MgCdZnO<sub>3</sub> (No. 156) by MACE-MPA-0 (machine-learned potential) => ΔE<sub>f</sub> -1.77 eV atom⁻¹
PtPdNi<sub>2</sub>Ge<sub>4</sub> (No. 6), ε_[001] = -2%, uniaxial by PBE => density of states N(E) averaged over approximately E<sub>F</sub> ± 0.2 eV 0.291 states/eV per atom, strain energy 2.222 meV/atom, uniaxial tensile stress (negative in compression) -2.278 GPa
TiSi<sub>3</sub>C<sub>4</sub> (No. 156), ε_[11-20] = -4.5%, uniaxial by PBE => calculated band gap E<sub>g</sub> 0.83 eV
BaPbSn2O6 (P4/mmm), -3% uniaxial strain along [110] by HSE06@PBE => calculated direct band gap 3.097 eV
ordered ZnS<sub>0.25</sub>Se<sub>0.75</sub> (No. 156) by r2SCAN => mean atomic volume 21.9 A^3/atom
Zn<sub>2</sub>PBr (No. 156) by PBE+D3(BJ) => softest optical mode frequency at q = 0 (negative if unstable) 50.43 cm⁻¹
Hf<sub>3</sub>SnO<sub>8</sub> (No. 115) by r2SCAN (remark: doubtful: it includes the strain energy of another functional's geometry) => ΔE<sub>f</sub> -3.33 eV atom⁻¹
In<sub>2</sub>PbHfO<sub>4</sub> (No. 164) by PBE => calculated band gap E<sub>g</sub> 0.00 eV
SrO (strontium monoxide) (No. 129) by rev-vdW-DF2 => softest optical mode frequency at q = 0 (negative if unstable) 130.5 cm⁻¹
A15 Ta<sub>3</sub>Si (No. 223), ε_[110] = -3%, uniaxial by PBE => mean atomic volume 16.7 A^3/atom
rutile germanium(IV) oxide, (001) biaxial strain, ε<sub>∥</sub> = +1%, ε<sub>⊥</sub> = 0 by PBE+D3(BJ)-ATM => reciprocal of the direction-averaged inverse hole effective mass 1.352 m0, strain energy 2.481 meV/atom, avg. in-plane stress (+ = tension) 4.012 GPa
NaCl-type cadmium(II) selenide, relaxed from the rocksalt structure by PBE+D3(BJ) => ΔE<sub>f</sub> -0.50 eV atom⁻¹ [lab value: CdSe (α, P63mc): formation enthalpy = -139 kJ/mol (298.15 K, from vapour pressure at 813-1013 K, Knudsen effusion)]
P (elemental phosphorus), 2D form by PBE+D3 => mean 2D Young's modulus 53.04 N/m
rock-salt lithium bromide (No. 225) by SevenNet-0 (machine-learned potential) => mean atomic volume 21.2 A^3/atom [lab value: volume = 20.81 Å³/atom (diffraction)]
KPbCl3 (Pm-3m) by PBEsol => K<sub>0</sub> 25 GPa
Ni2AsBi (P-6m2), +1.5% biaxial strain in the (0001) plane by PBEsol => mean atomic volume 16.5 A^3/atom